Computed values

DFT (PBEsol) predicts that Nb₂CN (P4/mmm) (sheared by +2.25% between the [110] and [001] axes) has a mean distance to the nearest neighbour of 2.206 Å, a shortest distance from N to its first shell of neighbours of 2.206 Å and a longest distance from N to its first shell of neighbours of 2.207 Å.
DFT (PBEsol) gives Ca₆PAsCl₆ (P4/mmm) a volume of 26.2 Å³ per atom.
PBEsol+D3 gives silicon(IV) oxide (C222₁) a calculated smallest direct gap of 5.720 eV. As measured, SiO2 (P42/mnm) has an optical gap of 8.75 eV (single crystal, 290 K, optical absorption threshold).
DFT-LDA gives ordered Hf₁.₅Zr₀.₅N (Amm2) (+2.4% [001] uniaxial strain) a density of states within about 0.2 eV of the Fermi level of 0.449 states/eV per atom.
DFT (PBEsol) predicts that ordered Hf₀.₇₅Zr₀.₂₅Mo₂ (R3m) ((0001) plane strained biaxially by -1.6%) has a strain normal to the (0001) plane of 1.693 %.
PET-OMat-S (machine-learned potential) predicts that ordered NiGe₀.₅Si₀.₅ (Pmm2) has a volume of 12.4 Å³ per atom.
DFT (PBEsol) predicts that K₂PNO₆ (Pm) has a volume of 17.2 Å³ per atom.
DFT (PBEsol) predicts that half-Heusler NiMnSb (F-43m) (+2.4% uniaxial strain along [001], other dimensions held) has a calculated band gap of 0.00 eV. When unstrained NiMnSb (C1_b half-Heusler, F-43m) is measured, the band gap is 0 eV (metallic, no gap).